Calculations on rhombohedral In1 N2 Sc1 (R-3m) (-2.4% biaxial strain in the (0001) plane, other dimensions held) with PBEsol (remark: without LO-TO splitting) yield a highest phonon wavenumber at q = 0 (without LO–TO splitting) of 621 cm-1.

Calculations on monoclinic Ir1 Ni1 Pt2 Si4 (Pm) (-3% biaxial strain in the (001) plane) with PBE yield a D(E) averaged from about 0.2 eV below to about 0.2 eV above EF of 0.255 states/eV per atom.

With HSE06, we obtain for trigonal Ag3 Br2 I1 (P-3m1) a theoretical band-gap energy of 1.4 eV.

Calculations on TiSiC2 (P3m1) (+0.75% biaxial strain in the (0001) plane) with HSE06 yield a theoretical smallest valence-to-conduction band gap at the same k-point of 1.763 eV.

With r2SCAN+rVV10, we obtain for tetragonal Na3PaF8 (sodium octafluoroprotactinate) (I4/mmm) (+1.2% uniaxial strain along [001]) (remark: doubtful) a hole effective mass (harmonic mean over directions) of 2.830 m_0.

Calculations on antifluorite dirubidium sulfide (-1% biaxial strain in the (001) plane) with PBEsol yield an energy difference ΔE with respect to the unstrained lattice of 0.973 meV atom⁻¹ and a ⟨σ∥⟩ (tension positive) of -0.403 GPa.

Calculations on B1 lithium hydride with PBEsol yield a volume of 8 Å^3/atom. Experiment gives LiH (Fm-3m) a volume of 8.45 Å³/atom (diffraction).

With MACE-MPA-0 (machine-learned potential), we obtain for monoclinic N2 Nb1 Ti1 (C2/m) (-1% biaxial strain in the (001) plane) an energy difference ΔE with respect to the unstrained lattice of 2.844 meV atom⁻¹ and a ⟨σ∥⟩ (tension positive) of -4.524 GPa.

With GFN1-xTB (tight binding), we obtain for Nb (columbium) a polycrystalline shear modulus in the Voigt-Reuss-Hill approximation of 33.68 GPa, a polycrystalline Young's modulus (Hill) of 90.96 GPa, a single-crystal elastic constant C11 of 142.1 GPa, a single-crystal elastic constant C12 of 80.98 GPa, a single-crystal elastic constant C44 of 35.95 GPa and a ν (Hill average) of 0.350. Experiment gives it a shear modulus of 39 GPa (bcc), a Young's modulus of 104.9 GPa (bcc, polycrystal, 298 K), a C11 of 246 GPa (single crystal, 298 K, adiabatic), a C12 of 134.5 GPa (bcc, single crystal, 300 K), a C44 of 28.73 GPa (bcc, single crystal, 300 K) and a Poisson's ratio of 0.397 (bcc, 298 K).

Calculations on h-ScN (P63/mmc) with r2SCAN yield a static k value of 26. In experiments on ScN (Fm-3m), the static permittivity is 29.5 (film, spectroscopic ellipsometry).

With PBE+D3(BJ), we obtain for hexagonal Be1 N2 Pb1 (P-6m2) (remark: doubtful) a D(E) averaged from about 0.2 eV below to about 0.2 eV above EF of 0.263 states/eV per atom.

Calculations on BaCd2P2 (P-3m1) (+0.5% biaxial strain in the (11-20) plane) with PBE0 yield a theoretical smallest valence-to-conduction band gap at the same k-point of 1.860 eV. Experimentally, unstrained BaCd2P2 (P-3m1) has a band gap of 1.46 eV (powder, photoluminescence).

With r2SCAN, we obtain for monoclinic InP3O9 (indium metaphosphate) (Cc) a theoretical smallest valence-to-conduction band gap at the same k-point of 5.074 eV.

Calculations on wurtzite ZnO (P63mc) with MACE-MPA-0 (machine-learned potential) yield a volume of 12 Å^3/atom. In the lab, it shows a volume of 11.90 Å³/atom (298 K, diffraction).

Calculations on tetragonal Hf1 O5 W1 (I4mm) with r2SCAN+rVV10 yield a CBM effective mass of 0.48 m_0.

With PBEsol, we obtain for rhombohedral Se3 Te1 Zn4 (R3m) an E_f of -0.6 eV/atom.

With PBEsol, we obtain for LiMgF2 (P4/mmm) (at 10 GPa) a single-crystal elastic constant C13 of 44.91 GPa, a single-crystal elastic constant C33 of 95.72 GPa, a single-crystal elastic constant C44 of 5.71 GPa and a ν (Hill average) of 0.374.

With PBE, we obtain for monoclinic C4 Ge4 Nb3 Si5 (Pm) (remark: doubtful: it includes the strain energy of another functional's geometry) an E_f of 0.1 eV/atom.

Calculations on monoclinic Hf2 S2 Se1 Te1 (Pm) with PBE+D3(BJ) yield a volume of 24 Å^3/atom.

With PBEsol, we obtain for CdZn4Se5 (R3m) (-1% biaxial strain in the (0001) plane) a strain along the (0001) plane normal of 0.713 %.

Calculations on Sc2InGaSe6 (R3) with HSEsol yield a theoretical smallest valence-to-conduction band gap at the same k-point of 1.234 eV.

Calculations on layered LiNiO2 (R-3m) with PBEsol yield a D(E) averaged from about 0.4 eV below to about 0.4 eV above EF of 0.545 states/eV per atom, an electron spin polarization in an energy window around EF of 90.09 % and a largest local spin magnetic moment μ_spin of 0.745 Bohr magnetons.

Calculations on cubic K2Se (dipotassium selenide) (Fm-3m) (on the lattice of K2Te) with GW (G0W0@PBEsol) yield a theoretical band-gap energy of 3.1 eV.

With LDA, we obtain for orthorhombic Al4 As5 Ga1 (Imm2) an E_f of -0.5 eV/atom.